With MACE-MPA-0 (machine-learned potential), we obtain for rhombohedral CaSc2HfO6 in R-3 a compression modulus of 96 GPa. With DSH, we obtain for tetragonal BeZn3Te4 in I-42m ((001) plane strained biaxially by +2%) a calculated band gap Eg of 2.89 eV. With LDA, we obtain for monoclinic YAgSe2 in C2/m ((010) plane strained biaxially by +0.5%) a calculated Eg (direct) of 1.574 eV. With r2SCAN, we obtain for tetragonal Pd2Ni in I4/mmm (uniaxial strain ∥ [001]: +2%) (remark: doubtful: the result may have an error that comes from the set-up or the analysis) a lowest optical-branch frequency at the BZ center (negative for an imaginary mode) of -58.52 cm-1. With optPBE-vdW, we obtain for monoclinic K6Hg3O in C2/m an atomic volume of 38.3 Å³/atom. With HSE06, we obtain for hexagonal LuHfN in P-6m2 an elastic stiffness constant C33 of 250.4 GPa, an elastic stiffness constant C44 of 63.47 GPa, a Hill-averaged Poisson ratio of 0.220, an aggregate compressional wave velocity VP of 4.529 km/s, a vt (polycrystal) of 2.712 km/s and a Debye temperature derived from elastic moduli of 348.8 K. Calculations on rhombohedral In3Al2As5 in R3m with PBEsol (remark: without LO-TO splitting) yield a highest-frequency Γ mode without LO–TO splitting of 358 cm-1. With r2SCAN, we obtain for triclinic Ag2NbAsO6 in P-1 (remark: without LO-TO splitting) a highest-frequency Γ mode without LO–TO splitting of 901 cm-1. Calculations on hexagonal Pd2Ge in P-62m (shear strain of +5.4% between the [0001] and [11-20] directions) with HSE06 yield a density of states within about 0.2 eV of the Fermi energy of 0.189 states/eV per atom, an elastic strain energy of 12.30 meV/atom and a τ of 4.861 GPa. Calculations on rhombohedral K2CaPbBr6 in R3 with LC-ωPBE+SOC yield an atomic volume of 36.7 Å³/atom. Calculations on cubic NiCuAs in F-43m with PBEsol yield a Debye temperature derived from elastic moduli of 200.8 K. With r2SCAN, we obtain for monoclinic Ta9SnPb2 in C2/m (remark: doubtful) a mixing enthalpy with respect to P4/mmm Ta3Sn and P4/mmm Ta3Pb of -1.571 meV/atom. With r2SCAN+rVV10, we obtain for orthorhombic Ni2Al in Cmc21 (pressurized to 10 GPa) an atomic volume of 11.0 Å³/atom. Calculations on orthorhombic Y3BiO4Se2 in Amm2 with mBEEF yield a hole conductivity effective mass (directional harmonic mean) of 0.688 mₑ and a mixing enthalpy with respect to I4/mmm Bi2O2Se and I4/mmm Y2O2Se of 4.765 meV/atom. Calculations on CsSiO6I in P312 with PBE0+SOC (remark: without LO-TO splitting) yield a highest-frequency Γ mode without LO–TO splitting of 792 cm-1. Calculations on tetragonal MnOsAl in P4/nmm (+2% strain along [100], no Poisson relaxation) with HSE06 (remark: without LO-TO splitting) yield a highest-frequency Γ mode without LO–TO splitting of 390 cm-1. With PBEsol, we obtain for orthorhombic strontium indium oxide in Pnma (biaxially strained by -3% in the (010) plane, cell otherwise fixed) a total (electronic + ionic) dielectric constant of 12.7. In the lab, unstrained SrIn2O4 (Pnma) shows a static permittivity of 12.3 (polycrystal, 96.5% dense, microwave dielectric measurement). With PBEsol, we obtain for TaPt in Pmma a ΔHf of -0.65 eV/atom. With r2SCAN, we obtain for GaAl3P2As2 in Pmm2 an atomic volume of 21.6 Å³/atom. With SevenNet-l3i5+D3(BJ) (machine-learned potential), we obtain for AlFBrI in R3m (remark: without LO-TO splitting) a highest-frequency Γ mode without LO–TO splitting of 360 cm-1. Calculations on tetragonal Ca2GeTe2F2 in P-4m2 with HSE06 yield a volumetric mass density of 4.474 g/cm^3, an average nearest-neighbor distance of 2.594 angstrom, a cell length a of 4.065 angstrom, a lattice parameter c of 10.02 angstrom and an avg. NN distance at the Ca site (4 neighbors) of 2.383 angstrom. Calculations on orthorhombic ZrTi3B4 in Pmm2 with PET-OMat-S (machine-learned potential) yield an atomic volume of 11.4 Å³/atom. With HSE06, we obtain for LaFe2In2B in P4/mmm an atomic volume of 17.0 Å³/atom. With HSE06, we obtain for orthorhombic Ca3GeO in Imma ((001) plane strained biaxially by +0.75%) a calculated Eg (direct) of 0.604 eV, an elastic strain energy of 1.061 meV/atom and a ⟨σ∥⟩ (tension positive) of 1.058 GPa. In the lab, unstrained Ca3GeO (Imma) shows a band gap of 0.8 eV (powder, diffuse reflectance). Calculations on monoclinic titania in C2/m with r2SCAN yield a total (electronic + ionic) dielectric constant of 53.2. In experiments on TiO2 (phase not stated), the static permittivity is 85 (at 1 MHz). With PBEsol, we obtain for orthorhombic silver antimony ditelluride in Pnma a lowest optical-branch frequency at the BZ center (negative for an imaginary mode) of 10.75 cm-1. Calculations on rhombohedral Ge5S2Se2Te in R3m with PBEsol (remark: doubtful: it relaxed to a cell whose proportions differ from the given one's by over 8%) yield a hole conductivity effective mass (directional harmonic mean) of 0.204 mₑ. Calculations on monoclinic Al4N3As in Cm with AM05 yield a density of states within about 0.4 eV of the Fermi energy of 0.047 states/eV per atom. Calculations on Ga2Al4P3N3 in P3m1 with HLE17 (remark: doubtful: the gap is so narrow that the bands may be crossed or inverted) yield a calculated band gap Eg of 0.10 eV. With PBEsol, we obtain for Fe9Sn2Si in Immm an average distance between Si and its 8 nearest neighbours of 2.389 angstrom. With optB88-vdW, we obtain for orthorhombic MoW2N6 in C222 (pressurized to 0.5 GPa) an atomic volume of 20.9 Å³/atom. With r2SCAN, we obtain for tetragonal MgCd4S3Te2 in I-4m2 a calculated Eg (direct) of 1.365 eV.